Simulation summary

NbMo3N4 (space group P-6m2) was studied in r2SCAN, where its formation energy equals -0.69 eV atom⁻¹.

Within r2SCAN, CsCl-type RhY is found to have a formation energy of -0.90 eV atom⁻¹. In the lab, RhY (Pm-3m) shows a formation enthalpy of -152 kJ/mol, or -0.789 eV/atom (298 K, high temperature calorimetry).

tetragonal AlIn$_{2}$N$_{2}$P (space group I$\bar{4}$m2) was studied in r2SCAN, where its formation energy equals -0.45 eV atom⁻¹.

tetragonal PtCu$_{2}$ (space group I4/mmm) was studied in PET-OMat-S (machine-learned potential), where its formation energy equals -0.12 eV atom⁻¹.

Within SCAN, ilmenite-type MgGeO3 (space group R-3) (remark: doubtful: it includes the strain energy of another functional's geometry) is found to have a formation energy of -2.42 eV atom⁻¹. When MgGeO3 (phase not stated) is measured, the formation enthalpy is -1208.3 kJ/mol (298 K).

hexagonal TaSbS$_{2}$ (space group P$\bar{6}$m2) was studied in r2SCAN, where its formation energy equals -0.85 eV atom⁻¹.

Nb$_{2}$CAs MAX phase (space group P6$_{3}$/mmc) was studied in PET-OMAD-S (machine-learned potential), where its formation energy equals -0.73 eV atom⁻¹.

Within LDA, cubic YCu (space group Pm$\bar{3}$m) is found to have a formation energy of -0.24 eV atom⁻¹. When it is measured, the formation enthalpy is -39 kJ/mol.